Simulation summary

| Crystal | Symmetry | System | lab value | Functional | Average volume per atom [A^3/atom] |
|---|---|---|---|---|---|
| Sc2AsPSe8 | C2, no. 5 | - | - | SevenNet-0+D3(BJ) (machine-learned potential) | 24.0 |
| Ti3TaCN3 | P4/mmm, no. 123 | - | - | mBEEF | 9.9 |
| SrCu5 | F-43m, no. 216 | - | SrCu5 (P6/mmm): volume = 16.21 Å³/atom (diffraction) | r2SCAN | 15.3 |
| Ba2TaO4 | I4/mmm | at 4 GPa | - | PBEsol | 15.2 |
| RbBa2SbO | P4/mmm, no. 123 | - | - | PBEsol | 30.9 |
| ε-InSe | - | 6 GPa | - | rev-vdW-DF2 | 25.9 |
| MgGaAlSeS2Te | P1, no. 1 | -0.8% biaxial strain parallel to (001) | - | HSE06 | 25.5 |
| ZnTe | P4_2/mnm, no. 136 | - | ZnTe (F-43m): volume = 28.08 Å³/atom (diffraction) | PBEsol | 29.3 |
| SrBiAgSe3 | Cmcm, no. 63 | - | - | HSE06 | 26.5 |
| ordered Sn0.75Ge0.25O2 | P-4m2, no. 115 | +2% biaxial strain parallel to (110) | - | PBEsol | 13.2 |
| moganite (SiO2) | - | +1% biaxial strain parallel to (010) | unstrained SiO2 (C2/c): volume = 12.67 Å³/atom (298 K, diffraction) | r2SCAN | 12.9 |
| K2LiInF6 | Fm-3m | - | - | PBEsol | 13.9 |